Simulation summary

Q: What does RPBE give for Ga2Li5 (R-3m, #166) (compare: mixture)?
A: The RPBE equilibrium volume is 16.51 A^3/atom and the RPBE enthalpy of formation ΔH_f at 0 K is -0.247 eV/atom.

Q: What does RPBE give for Y3Au3Sb4 (I-43d) (compare: elements)?
A: The RPBE equilibrium volume is 25.27 A^3/atom and the RPBE enthalpy of formation ΔH_f at 0 K is -0.807 eV/atom.
In the lab, it shows a volume of 23.66 Å³/atom (diffraction).

Task: estimate the RPBE result for HgPb2F6 (P-62c, #190) (compare: mixture).
Answer: RPBE equilibrium volume 16.57 A^3/atom and RPBE enthalpy of formation ΔH_f at 0 K -1.886 eV/atom

Q: What does RPBE give for AlLiC (Pnma, #62) (compare: mixture)?
A: The RPBE equilibrium volume is 10.41 A^3/atom and the RPBE enthalpy of formation ΔH_f at 0 K is -0.094 eV/atom.